Computed values

FeRh2Al3 (P4/mmm, #123) was studied in MACE-MPA-0 (machine-learned potential), where its shear modulus (Hill average) equals 117.0 GPa, its Young's modulus (Hill average) equals 292.0 GPa, its elastic constant C11 equals 323.1 GPa, its elastic constant C12 equals 119.3 GPa, its elastic constant C13 equals 127.3 GPa and its elastic constant C33 equals 344.9 GPa.
Ba2RuAu (R3m, #160) was studied in PBEsol, where its formation energy equals -0.03 eV per atom.
Sc4ZrFe5 (P4/mmm) was studied in vdW-DF-cx+SOC, where its magnetic moment equals 0.22 μB per atom.
Within rev-vdW-DF2, MgV2O2F8 (C2/m, #12) (+2% biaxial strain in the (001) plane) is found to have a volume of 14.5 Å³ per atom.
WTa2S4Se2 (P-6m2, #187) (-3% biaxial strain in the (0001) plane) was studied in r2SCAN+D3(BJ), where its density of states within about 0.2 eV of the Fermi level equals 0.515 states/eV per atom, its energy relative to the unstrained cell equals 31.41 meV/atom and its mean in-plane stress, positive in tension equals -8.587 GPa.
Y2Ga4ScAlN8 (Amm2, #38) (-2% uniaxial strain along [001]) was studied in DD-r2SCANH, where its onset of strong absorption (10 per μm) equals 4.297 eV, its reflectance at 589 nm equals 17.10 %, its refractive index at 589 nm equals 2.410, its extinction coefficient at 589 nm equals 0.000, its refractive index at 193 nm equals 2.922 and its extinction coefficient at 193 nm equals 1.547.
InAl3P4 (P-4m2, #115) was studied in HSE06, where its computed smallest direct gap equals 2.284 eV.
Within PBEsol, L21 MnFe2Si is found to have a magnetic moment of 0.75 μB per atom. In the lab, it shows a saturation moment per atom of 0.583 μB (L2_1).
HfNi6As (P4/mmm) was studied in r²SCAN, where its formation energy equals -0.32 eV per atom.
Within LDA, Ge3Si6C (R3m, #160) is found to have a density of states within about 0.2 eV of the Fermi level of 0.072 states/eV per atom.
Ca4ZnCu5In2 (Amm2, #38) was studied in HISS, where its density of states within about 0.4 eV of the Fermi level equals 0.334 states/eV per atom.
Within revTPSS, RbKCdO2 (I4mm, #107) (-3% biaxial strain in the (001) plane) is found to have an electron effective mass of 0.69 electron masses.
tetragonal SrTiO3 (I4/mcm) (+1.5% biaxial strain in the (110) plane) was studied in WC, where its volume equals 12.1 Å³ per atom. Experimentally, unstrained SrTiO3 (I4/mcm) has a volume of 11.84 Å³/atom (diffraction).
Sn3NO4F3 (R3) was studied in SevenNet-l3i5 (machine-learned potential) (remark: without LO-TO splitting), where its highest zone-center phonon equals 1269 cm⁻¹.
Within GW (G0W0 from r2SCAN), SiC (P3m1, #156) (-2% biaxial strain in the (11-20) plane) is found to have a computed smallest direct gap of 4.007 eV. Measurements on unstrained SiC (3C, F-43m) find a smallest direct gap of 5.8 eV (X5v-X1c critical point transition, assigned with band calculation, reflectivity).
Ta3VC4 (Pm-3m, #221) (+1.6% uniaxial strain along [001], other dimensions held) was studied in LDA, where its density of states within about 0.2 eV of the Fermi level equals 0.461 states/eV per atom.
Ta4C3P (R-3m, #166) (on the lattice of Zr4C3P) was studied in PBEsol, where its bulk modulus equals 144 GPa.
Within MS-PBEl, Au2Ag3 (R-3m) is found to have a density of states within about 0.2 eV of the Fermi level of 0.269 states/eV per atom.
ZrSi5C6 (P-4m2, #115) was studied in GFN1-xTB (tight binding), where its lowest optical phonon at the zone centre (negative if imaginary) equals 71.36 cm⁻¹.
Within LDA, SrAgPb (P-62m) (remark: doubtful: it includes the strain energy of another functional's geometry) is found to have a formation energy of -0.39 eV per atom.
MnAl6Si2 (P-62m, #189) was studied in PBEsol+DMFT, where its largest lasting moment of a d shell in the paramagnet equals 0.332 μB, its largest instantaneous moment of a d shell equals 1.875 μB and its mass enhancement of the quasiparticles equals 1.213.
U2Ni2In (P4/mbm, #127) (+1.6% biaxial strain in the (001) plane) was studied in LDA, where its density of states within about 0.2 eV of the Fermi level equals 2.340 states/eV per atom, its spin polarisation near the Fermi level equals 69.13 % and its largest spin moment on one atom equals 0.910 μB.
Cu4P2O9 (Pnma) was studied in r2SCAN+rVV10, where its magnetic moment equals 0.27 μB per atom.
Within PBEsol, RaSrCaFeSe6 (F-43m) (remark: without LO-TO splitting) is found to have a highest zone-center phonon of 268 cm⁻¹.
KTlIn2ICl3 (Pm, #6) was studied in PBEsol, where its density equals 4.753 g/cm³, its mean distance to the nearest neighbour equals 2.994 Å, its lattice constant a equals 6.538 Å, its lattice constant b equals 4.689 Å, its lattice constant c equals 8.685 Å and its β of the conventional cell equals 112.0 °.
Within PBEsol+D3(BJ), S (P3221) is found to have an electron effective mass of 0.83 electron masses.
Ta3Ti2W3 (Immm, #71) (-1.6% uniaxial strain along [001]) was studied in r²SCAN, where its longest distance from W to its first shell of neighbours equals 2.801 Å and its mean transverse strain equals 0.558 %.
Within LDA (VWN), TiIrGe (P-6m2, #187) is found to have a density of states within about 0.2 eV of the Fermi level of 0.679 states/eV per atom and a mean Fermi velocity of 4.158 10⁵ m/s.
Within SCAN, Mg4Ge3Se5Te2 (R3m, #160) (-3% biaxial strain in the (0001) plane) is found to have a volume of 21.9 Å³ per atom.
Within PBEsol, MoMn3S4 (P-43m, #215) (remark: doubtful) is found to have a formation energy of -0.49 eV per atom.
Within PBEsol+D3, La2Li3AlGa4 (P-4m2, #115) is found to have a density of states within about 0.2 eV of the Fermi level of 0.625 states/eV per atom.
Zn3SbI3 (Pm, #6) was studied in PET-OMat-S (machine-learned potential), where its bulk modulus equals 17 GPa.